First-principles data

According to PBEsol, TiAu2 (I4/mmm, tetragonal) ((110) plane strained biaxially by -0.75%) has a magnetization M of 0.09 μ_B/atom. At the GW (G₀W₀@r²SCAN) level, CaInBr3 (R3m, rhombohedral) (in the unit cell of CaInCl3) shows a computed minimum direct band gap of 5.303 eV. According to r²SCAN, Li2SrNb2O7 (I4/mmm, tetragonal) has a formation energy of -2.98 eV/atom. At the N12 level, K2PbMnV2O8 (P-3m1) (remark: doubtful) shows a harmonic mean of the directional hole effective masses of 6.851 m_e. At the HSE06 level, Y3CoTe (P2_1/m, monoclinic) (shear strain of +1.5% between the [010] and [100] directions) shows a computed electronic band gap of 0.00 eV. At the r²SCAN+D3(BJ) level, AlTe (C2/m) (on the lattice of GaTe) shows a harmonic mean of the directional hole effective masses of 0.550 m_e. When PbHfS3 (Pnma) is measured, the volume is 23.40 Å³/atom (diffraction). At the PBEsol level, PbHfS3 (R-3, rhombohedral) shows a volume of 24.4 Å³/atom. At the PET-MAD-S 1.6 (machine-learned potential) level, Al3B2As4Sb (Cm) shows a compression modulus of 80 GPa. At the r²SCAN+D3(BJ) level, CH7P7S4 (Pc) shows a harmonic mean of the directional hole effective masses of 2.801 m_e. At the MACE-MPA-0 (machine-learned potential) level, La3NiN3 (P4/mmm, tetragonal) shows a single-crystal elastic constant C44 of 23.53 GPa, a Poisson's ratio ν_H in the Hill approximation of 0.336, a polycrystalline longitudinal sound velocity of 4.798 km s⁻¹, a shear sound speed (polycrystalline) of 2.384 km s⁻¹ and a Debye temperature Θ_D from the average sound velocity of 306.5 K. According to mTASK, C6H4S4 (P21/c) has a computed electronic band gap of 2.11 eV. According to PBEsol, Sc4Bi3Se (Cmmm, orthorhombic) has a formation energy of -0.94 eV/atom. According to HSE06+D3(BJ), C6H6BrN (P2_1/m, monoclinic) (remark: doubtful) has a conduction-band effective mass of 4.24 m_e. At the MACE-MPA-0 (machine-learned potential) level, Cu3InS6 (Cmmm, orthorhombic) (remark: doubtful: it relaxed to a cell whose proportions differ from the given one's by over 8%) shows a lowest optical-branch frequency at the BZ center (negative for an imaginary mode) of 34.28 cm^-1. According to vdW-DF-C09, MnPt3O8 (R-3m, rhombohedral) has a highest spin magnetic moment among all atomic sites of 2.765 μ_B. According to PBEsol, Sr2Zn4GeSi3 (P-4m2) has a volume of 18.9 Å³/atom. According to r²SCAN, Ge4Si5C3 (P3m1, trigonal) ((0001) plane strained biaxially by +1.6%) has a unit-cell edge length a of 3.590 Å, a unit-cell parameter c of 17.54 Å, a mass per unit volume of 3.961 g/cm^3, an average nearest-neighbor distance ⟨d_NN⟩ of 2.083 Å, a shortest center-to-vertex distance in the C coordination polyhedron of 1.889 Å and a maximum first-shell bond length around carbon of 2.165 Å. At the r²SCAN+D3(BJ) level, C4H3N3 (Pc, monoclinic) (pressurized to 3 GPa) (remark: without LO-TO splitting) shows a highest-frequency Γ mode without LO–TO splitting of 3289 cm^-1. According to LDA, Hf4Si2CN (P-3m1, trigonal) has a N(E) within ~0.2 eV of E_F of 0.348 states/eV per atom. According to r²SCAN, Sc5Bi4Se (I4/m, tetragonal) has a N(E) within ~0.2 eV of E_F of 0.312 states/eV per atom. According to SevenNet-0 (machine-learned potential), Fe2InN (P6_3/mmc, hexagonal) has a volume of 12.6 Å³/atom. At the PBEsol level, NiVSb2 (P6_3/mmc, hexagonal) shows a volume of 17.9 Å³/atom. According to r²SCAN, Ag7Ga (Fmmm, orthorhombic) has a N(E) within ~0.2 eV of E_F of 0.271 states/eV per atom, a Hill-averaged shear modulus G_H of 23.32 GPa, an isotropic Young's modulus in the Voigt–Reuss–Hill (VRH) scheme of 65.03 GPa, a Poisson's ratio ν_H in the Hill approximation of 0.394, a polycrystalline longitudinal sound velocity of 3.648 km s⁻¹ and a shear sound speed (polycrystalline) of 1.526 km s⁻¹. According to MACE-MPA-0 (machine-learned potential), IrNi7 (Fm-3m, cubic) (uniaxial strain ∥ [001]: +3%) has a strain energy of 5.980 meV per atom and a uniaxial stress (+ tensile, − compressive) of 5.747 GPa. At the rVV10 level, NbTi2SnS8 (P3m1, trigonal) (remark: without LO-TO splitting) shows a highest-frequency Γ mode without LO–TO splitting of 367 cm^-1. According to HLE17, SiO2 (P2_1/c, monoclinic) has a harmonic mean of the directional hole effective masses of 3.843 m_e. According to PET-OMAD-S (machine-learned potential), TiMoCN (P4/mmm, tetragonal) has a single-crystal elastic constant C44 of 115.5 GPa, a Poisson's ratio ν_H in the Hill approximation of 0.278, a polycrystalline longitudinal sound velocity of 7.864 km s⁻¹, a shear sound speed (polycrystalline) of 4.358 km s⁻¹ and a Debye temperature Θ_D from the average sound velocity of 675.2 K. According to PET-OMat-S (machine-learned potential), Ru6Ga5Sn (Cmmm, orthorhombic) has a volume of 14.4 Å³/atom. At the HSE06+D3 level, C6H10ClNPbS2 (P-1, triclinic) (remark: doubtful) shows a harmonic mean of the directional hole effective masses of 2.525 m_e. At the SCAN+rVV10 level, IrFe8 (I4/mmm, tetragonal) shows a magnetization M of 2.36 μ_B/atom. At the OFR2 level, Ta2CrCo (P4/mmm, tetragonal) shows a computed electronic band gap of 0.00 eV. According to PBEsol, Cu2Pt (P-3m1, trigonal) has a volume of 12.8 Å³/atom.